Calculated properties

compound  symmetry  system  method  remark  result  measured
CdZnTe₂  P3m1, no. 156  ε_biax = -2.4% in the (0001) plane, all other strains zero  HSE  -  calculated bandgap energy 1.56 eV  -
ZrHfO₄  P4̄m2, no. 115  under 6 GPa pressure  r²SCAN  -  V/N 10.8 Å3/atom  -
BeHg₂  Amm2, no. 38  -  GGA-PBE  -  V/N 22.1 Å3/atom  -
AuAg₉InBi  Pm, no. 6  -  MACE-MPA-0 (machine-learned potential)  -  V/N 19.5 Å3/atom  -
CsCl-type RuSi  -  -2% uniaxial strain parallel to [110]  GGA-PBE  -  density 8.516 g/cc; average nearest-neighbor distance ⟨d_NN⟩ 2.511 angstrom; shortest Si–X distance (X in the first shell) 2.511 angstrom; longest Si–X distance (X = first-shell neighbor) 2.566 angstrom; mean strain normal to the load axis 0.755 %  unstrained RuSi (β, B2, Pm-3m): density 8.5 g/cm³
MoRu₂Al  Fm3̄m, no. 225  -  r²SCAN  -  density of states within about 0.2 eV of the Fermi energy 0.934 states/eV per atom; mean Fermi speed 2.492 10⁵ m/s; G_Hill 91.67 GPa; Young's modulus (Voigt–Reuss–Hill average) 246.0 GPa; elastic stiffness c11 342.5 GPa; elastic stiffness c12 218.1 GPa  -
Ba₂CaAs₂  Cmc2₁, no. 36  biaxial ε_∥ = +2.4%, (001) plane  PET-MAD-S 1.6 (machine-learned potential)  -  elastic strain energy 7.514 meV per atom; mean in-plane stress σ_∥ (positive = tensile) 1.292 GPa  -
PtS₂  -  2D form  GFN1-xTB (tight binding)  -  lowest zone-center optical phonon frequency (negative if imaginary) 252.5 cm^-1  -
Sn₂Ge₂SSe₃  Pm, no. 6  -  GW (G0W0 from PBE)  -  calculated bandgap energy 0.77 eV  -
BiNbTe4  Imma  -1% biaxial strain in the (010) plane  r²SCAN  -  longest Te–X distance (X = first-shell neighbor) 3.365 angstrom; perpendicular strain ε_⊥ along the (010) normal 1.276 %  -
SnPtCo₂O₄  C2/m, no. 12  biaxial ε_∥ = +0.8%, (001) plane  GGA-PBE  -  density of states within about 0.2 eV of the Fermi energy 0.246 states/eV per atom  -
AuCu₂AsSe₃S  Cm, no. 8  +3% uniaxial strain parallel to [001]  PET-OMAD-S (machine-learned potential)  -  elastic strain energy 1.565 meV per atom; uniaxial stress (tension positive) 0.773 GPa  -
GaAlSb2  R3m  +2.4% biaxial strain in the (0001) plane, other dimensions held  DFT-LDA  -  calculated bandgap energy 0.00 eV  -
ZrNbSi2  Pmc21  -  PET-OMAD-S (machine-learned potential)  -  lowest zone-center optical phonon frequency (negative if imaginary) 142.8 cm^-1  -
Hf3Cr2Sn6  Pmmn  -  GGA-PBE  -  maximum site-projected spin moment 2.590 μB  -
Zn₄TeO₇  F4̄3m, no. 216  -  MACE-MPA-0 (machine-learned potential)  without LO-TO splitting  highest optical phonon frequency at Γ 624 cm^-1  -
Nb₂N₂O  I4/mmm, no. 139  under 4.5 GPa pressure  GGA-PBEsol  -  calculated bandgap energy 0.00 eV  -
SrCdO2  R-3m  -  HSE06@PBE  -  calculated minimum direct band gap 3.925 eV  -
Cr₆AlSiC₄  P6̄m2, no. 187  -  PET-OMat-S (machine-learned potential)  without LO-TO splitting  highest optical phonon frequency at Γ 717 cm^-1  -
SnSi₃O₈  C2/m, no. 12  biaxial ε_∥ = -3%, (010) plane  r²SCAN  -  a 8.303 angstrom; b-axis lattice constant 5.773 angstrom; c-axis length 4.216 angstrom; density 5.441 g/cc; average nearest-neighbor distance ⟨d_NN⟩ 1.767 angstrom; shortest Sn–X distance (X in the first shell) 1.977 angstrom  -
MoSeTe  P6̄m2, no. 187  -  HSE06@PBE  -  calculated minimum direct band gap 1.236 eV  -
InAsAl₂P₄  P3m1, no. 156  -  PBE+D3(BJ)  -  V/N 21.9 Å3/atom  -
Ta₃PtSi₄  Pm, no. 6  -  vdW-DF-cx  doubtful: it includes the strain energy of another functional's geometry  E_form -0.32 eV per atom  -
TiBiFe₂O₆  R3, no. 146  -  r²SCAN  -  magnetization M 0.00 μ_B/atom  -
zinc-blende GaN  F4̄3m, no. 216  biaxial ε_∥ = -2.4%, (110) plane  GFN1-xTB (tight binding)  -  lowest zone-center optical phonon frequency (negative if imaginary) 417.8 cm^-1  -
SrPbTi₂O₆  Fm3̄m, no. 225  -  GGA-PBEsol  -  G_Hill 107.4 GPa; Young's modulus (Voigt–Reuss–Hill average) 270.8 GPa; elastic stiffness c11 331.8 GPa; elastic stiffness c12 116.5 GPa; elastic stiffness c44 107.3 GPa  -
AuZn₂SbO₄  P2/m, no. 10  -  GGA-PBEsol  -  density 7.747 g/cc; average nearest-neighbor distance ⟨d_NN⟩ 2.054 angstrom; a 4.411 angstrom; b-axis lattice constant 5.637 angstrom; c-axis length 4.441 angstrom; angle β between the conventional lattice vectors a and c 94.74 °  -
Cu₃Sn  P6̄m2, no. 187  -  GGA-PBE  doubtful: it relaxed to a cell whose proportions differ from the given one's by over 8%  V/N 15.8 Å3/atom  Cu3Sn (Cmcm): volume 14.27 Å³/atom (293 K, diffraction)
WSSe  -  2D form  TPSS  doubtful  ionization potential (IP) 5.11 eV  -
TiSnS4  -  sheet, +1.5% uniaxial strain along a shortest lattice vector  GGA-PBEsol  -  ionization potential (IP) 6.50 eV  -
Ba₃B₂As₄  P2₁2₁2₁, no. 19  under 4 GPa pressure  GGA-PBEsol  -  V/N 26.8 Å3/atom  -
Sc₃In₂Ga₃  P6̄m2, no. 187  +1% uniaxial strain parallel to [0001]  CHGNet 0.3.0 (machine-learned potential)  -  V/N 21.2 Å3/atom  -